Simulation summary

crystal & symmetry & lab value & method & result \\
\hline
C$_{21}$H$_{12}$ClN$_{3}$O & P$\bar{1}$ & - & r²SCAN+rVV10 shifted to the HSE06 gap & refractive index at 589 nm (at 43° from a) 1.70; refractive index at 589 nm (at 33° from b) 1.98; refractive index at 589 nm (at 47° from c) 2.21 \\
Cd1 Mg14 O16 Zn1 & P4/mmm & - & r²SCAN shifted to the HSE06 gap & refractive index at 589 nm (across c) 1.76; refractive index at 589 nm (along c) 1.77 \\
Bi1 La1 Na2 Te4 & P2/m & - & r²SCAN+rVV10 shifted to the HSE06 gap & refractive index at 589 nm (nearly perpendicular to the ab plane) 3.44; refractive index at 589 nm (at 5° from a) 3.78; refractive index at 589 nm (along b) 4.01 \\
In1 O1 & I4/mmm & - & r²SCAN shifted to the HSE06 gap & refractive index at 589 nm (across c) 2.20; refractive index at 589 nm (along c) 2.68 \\
epsilon-GaTe & - & - & r²SCAN+rVV10 shifted to the HSE06 gap & refractive index at 589 nm (across c) 3.41; refractive index at 589 nm (along c) 3.27 \\
As1 K1 Pb1 & P6$_{3}$mc & - & r²SCAN+rVV10 shifted to the HSE06 gap & refractive index at 589 nm (across c) 4.37; refractive index at 589 nm (along c) 3.17 \\
H2 O6 Os1 Rb3 & P2$_{1}$/m & - & r²SCAN shifted to the HSE06 gap & refractive index at 589 nm (at 8° from a) 1.85; refractive index at 589 nm (nearly perpendicular to the ab plane) 2.05; refractive index at 589 nm (along b) 2.09 \\
Cu1 Er3 S7 Sn1 & P6$_{3}$ & - & r²SCAN shifted to the HSE06 gap & refractive index at 589 nm (across c) 2.79; refractive index at 589 nm (along c) 2.77 \\
Bi1 Eu1 O8 P2 & I$\bar{4}$m2 & - & r²SCAN shifted to the HSE06 gap & refractive index at 589 nm (across c) 1.85; refractive index at 589 nm (along c) 1.97 \\
Na4Ca2SiP4 & Cc & - & r²SCAN shifted to the HSE06 gap & refractive index at 589 nm (at 34° from a) 2.84; refractive index at 589 nm (at 36° from c) 2.87; refractive index at 589 nm (along b) 2.93 \\
Li3 N4 Na1 O12 & R32 & - & r²SCAN shifted to the HSE06 gap & refractive index at 589 nm (across c) 1.77; refractive index at 589 nm (along c) 1.41 \\
KBrF & I4/mmm & - & r²SCAN+rVV10 shifted to the HSE06 gap & refractive index at 589 nm (across c) 1.54; refractive index at 589 nm (along c) 2.28 \\
Ag1 Cr1 S2 Se2 Sn1 & Imm2 & - & r²SCAN shifted to the HSE06 gap & refractive index at 589 nm (along a) 3.58; refractive index at 589 nm (along b) 3.76; refractive index at 589 nm (along c) 3.72 \\
CaIn2Si2O8 & P21/c & - & r²SCAN shifted to the HSE06 gap & refractive index at 589 nm (at 12° from a) 1.66; refractive index at 589 nm (at 12° from c) 1.68; refractive index at 589 nm (along b) 1.70 \\
Rb2 Se6 Y2 Zr1 & C2/m & - & r²SCAN+rVV10 shifted to the HSE06 gap & refractive index at 589 nm (perpendicular to the ab plane) 2.38; refractive index at 589 nm (along a) 2.69; refractive index at 589 nm (along b) 2.70 \\
Cs1 F5 Tc1 & Pmc2$_{1}$ & - & r²SCAN shifted to the HSE06 gap & refractive index at 589 nm (along a) 1.57; refractive index at 589 nm (along b) 1.57; refractive index at 589 nm (along c) 1.58 \\
C13H13CuKN2O3S & P-1 & - & r²SCAN+rVV10 shifted to the HSE06 gap & refractive index at 589 nm (at 26° from c) 1.57; refractive index at 589 nm (at 36° from b) 1.85; refractive index at 589 nm (at 57° from b) 2.05 \\
Ca2 Cl2 O2 & C2/m & - & r²SCAN+rVV10 shifted to the HSE06 gap & refractive index at 589 nm (at 31° from c) 1.65; refractive index at 589 nm (at 35° from a) 1.69; refractive index at 589 nm (along b) 1.77 \\
CsErCdTe3 & Cmcm & - & r²SCAN+rVV10 shifted to the HSE06 gap & refractive index at 589 nm (along a) 2.88; refractive index at 589 nm (along b) 2.63; refractive index at 589 nm (along c) 2.88 \\
Np1 O6 Sc1 Sr1 & P$\bar{3}$1c & - & r²SCAN shifted to the HSE06 gap+SOC & refractive index at 589 nm (across c) 2.15; refractive index at 589 nm (along c) 1.96 \\
Au1 Ce2 O1 P2 & P$\bar{1}$ & - & r²SCAN shifted to the HSE06 gap & refractive index at 589 nm (at 42° from c) 3.68; refractive index at 589 nm (at 50° from b) 3.91; refractive index at 589 nm (at 5° from a) 4.27 \\
Be2 F8 K2 Sn1 & R$\bar{3}$m & - & r²SCAN shifted to the HSE06 gap & refractive index at 589 nm (across c) 1.58; refractive index at 589 nm (along c) 1.57 \\
AgCuVO4 & Pnma & - & r²SCAN shifted to the HSE06 gap & refractive index at 589 nm (along a) 2.27; refractive index at 589 nm (along b) 2.48; refractive index at 589 nm (along c) 2.39 \\
Ge1 Lu2 O5 & P2$_{1}$/c & - & r²SCAN shifted to the HSE06 gap & refractive index at 589 nm (at 29° from c) 1.88; refractive index at 589 nm (at 37° from a) 1.92; refractive index at 589 nm (along b) 1.92 \\
ScSbO4 & Cmmm & - & r²SCAN shifted to the HSE06 gap & refractive index at 589 nm (along a) 2.00; refractive index at 589 nm (along b) 1.91; refractive index at 589 nm (along c) 2.05 \\
CaGdO(BO3) & Pnma & - & r²SCAN shifted to the HSE06 gap & refractive index at 589 nm (along a) 1.79; refractive index at 589 nm (along b) 1.78; refractive index at 589 nm (along c) 1.80 \\
Sr2Ac3PaN6 & C2/m & - & r²SCAN shifted to the HSE06 gap & refractive index at 589 nm (at 35° from c) 2.76; refractive index at 589 nm (along b) 2.92; refractive index at 589 nm (at 54° from a) 3.00 \\
Rb2KAu3Bi2 & R-3m & - & r²SCAN+rVV10 shifted to the HSE06 gap & refractive index at 589 nm (across c) 4.71; refractive index at 589 nm (along c) 4.90 \\
Gd2S3-type Sc2O3 & Pnma & Sc2O3 (Ia-3): refractive index 1.9943 (single crystal, at 589.3 nm, small-prism refractometry); Sc2O3 (cubic, Ia-3): refractive index 1.9943 (at 589 nm) & r²SCAN shifted to the HSE06 gap & refractive index at 589 nm (along a) 2.18; refractive index at 589 nm (along b) 2.26; refractive index at 589 nm (along c) 2.20 \\
N6 O1 P4 & Pnnm & - & r²SCAN shifted to the HSE06 gap & refractive index at 589 nm (along a) 1.81; refractive index at 589 nm (along b) 1.79; refractive index at 589 nm (along c) 1.90 \\
N6 Np1 Rb3 Th2 & C2/m & - & r²SCAN shifted to the HSE06 gap+SOC & refractive index at 589 nm (perpendicular to the ab plane) 2.30; refractive index at 589 nm (along a) 2.88; refractive index at 589 nm (along b) 2.88 \\
Cs4H2S & I-42d & - & r²SCAN+rVV10 shifted to the HSE06 gap & refractive index at 589 nm (across c) 1.92; refractive index at 589 nm (along c) 1.87 \\